DFT results

Compound	Space group	System	Functional	Remark	Result	expt.
VTe2	-	sheet	GGA-PBE	-	magnetic moment per atom 0.33 Bohr magnetons per atom	-
PtSSe	-	2D slab, two layers, parallel, Se over Pt	DFT-LDA	doubtful	E_vac − E_CBM 5.27 eV	-
NiSO	-	sheet, two layers, turned 180°, O over O	rev-vdW-DF2	-	lattice parameter a 3.074 angstrom; average distance from each atom to its closest neighbor 2.050 angstrom; distance between the outermost atomic planes 6.601 angstrom; center-to-center interlayer distance 4.452 angstrom	-
ordered RuCoZnSi0.5Ge0.5	No. 115	1 + 1 superlattice	r²SCAN	-	calculated E_gap 0.00 eV	-
CoNiP2	No. 164	-	GGA-PBE	-	mean atomic volume 12.3 Å³ per atom	-
Fe4MnPtPd2	No. 47	1 + 1 superlattice	rSCAN	-	density of states within about 0.4 eV of the Fermi energy 0.652 states/eV per atom; spin polarization ratio near the Fermi energy -57.85 %; largest on-site spin moment 3.541 Bohr magnetons	-
HfMgZn4	No. 51	2 + 2 superlattice	GGA-PBE	-	heat of formation -0.17 eV per atom	-
BaSrTiRuO6	P4/mmm	2 + 2 superlattice	GGA-PBE	-	mean atomic volume 12.7 Å³ per atom	-
GeBi2Te4	-	2D slab, two layers, turned 180°, Te over Bi	DFT-LDA	doubtful: so small a gap may close between the k-points	calculated E_gap 0.04 eV	-
ordered In0.75Ga0.25Te0.25Se0.25S0.5	No. 156	2 + 2 superlattice	r2SCAN+D3(BJ)	-	crystal density 5.040 g/cm³; average distance from each atom to its closest neighbor 2.590 angstrom; lattice parameter a 3.956 angstrom; c-axis lattice parameter 33.30 angstrom; average bond length from Se to its 3 closest atoms 2.573 angstrom; average bond length from Te to its 3 closest atoms 2.700 angstrom	-
ScInAlN3	No. 44	-	PET-MAD-S 1.6+D3(BJ) (machine-learned potential)	-	heat of formation -1.17 eV per atom	-
TaNbCN	No. 156	-	GGA-PBE	-	mean atomic volume 11.2 Å³ per atom	-
BaNi2AsP	Cmmm	1 + 1 superlattice	GGA-PBE	-	density of states within about 0.4 eV of the Fermi energy 0.690 states/eV per atom	-
HgPbO3	R-3c	-	GGA-PBEsol	-	heat of formation -0.67 eV per atom	-
cesium magnesium tribromide	No. 194	-	GGA-PBEsol	-	mean atomic volume 32.0 Å³ per atom	-
NbMoSe2S2	No. 8	1 + 1 superlattice	optB88-vdW	-	heat of formation -0.96 eV per atom	-
VSSe	-	2D slab, two layers, parallel, Se over Se	PBE+D3(BJ)	-	density of states within about 0.2 eV of the Fermi energy 0.621 states/eV per atom; spin polarization ratio near the Fermi energy -1.00 %; largest on-site spin moment 0.513 Bohr magnetons	-
TiCrCoNiSb2	No. 160	1 + 1 superlattice	SevenNet-l3i5 (machine-learned potential)	-	mean atomic volume 17.2 Å³ per atom	-
ordered CoNiSi1.5Ge0.5	No. 6	-	MACE-MPA-0 (machine-learned potential)	-	Debye temperature derived from elastic moduli 507.8 K	-
ordered In0.5Sc0.25Ga0.25N	No. 156	1 + 1 superlattice	GGA-PBEsol	-	crystal density 5.901 g/cm³; average distance from each atom to its closest neighbor 2.051 angstrom; lattice parameter a 3.431 angstrom; c-axis lattice parameter 11.05 angstrom; average bond length from Ga to its 4 closest atoms 2.026 angstrom; average bond length from Sc to its 4 closest atoms 2.079 angstrom	-
calcium dichloride	No. 225	-	r²SCAN	-	mean atomic volume 25.1 Å³ per atom	CaCl2 (Pnnm): volume 28.09 Å³/atom (diffraction)
palladium dichloride	No. 166	-	rev-vdW-DF2	doubtful	density of states within about 0.4 eV of the Fermi energy 1.524 states/eV per atom	-
ThCr2Si2-type SrCo2P2	I4/mmm	-	GGA-PBE	-	mean atomic volume 16.6 Å³ per atom	volume 16.71 Å³/atom (diffraction)
defect chalcopyrite HgAl2S4	-	-	GGA-PBE	doubtful: it includes the strain energy of another functional's geometry	heat of formation -0.83 eV per atom	-